Simulation summary

optB86b-vdW run on Sc5Ga3 (P63/mcm) finished: net spin moment = 0.00 μB/atom
optB86b-vdW run on B2 TiOs finished: unit cell dimension a = 3.077 Å; vs experiment: a = 3.077 Å (B2)
vdW-DF3-opt2 run on CaWO4 (I41/a) finished: elastic stiffness c33 = 131 GPa, elastic stiffness c44 = 32.4 GPa, elastic stiffness c66 = 38.6 GPa; vs experiment: C33 132.4 GPa (1.5 K, ultrasound velocities), C44 35.6 GPa (4.2 K, ultrasound velocities), C66 45.073 GPa (single crystal)
revPBE run on CsSnI3 (Pnma) (remark: it relaxed far from the starting structure) finished: E_f = -0.95 eV atom⁻¹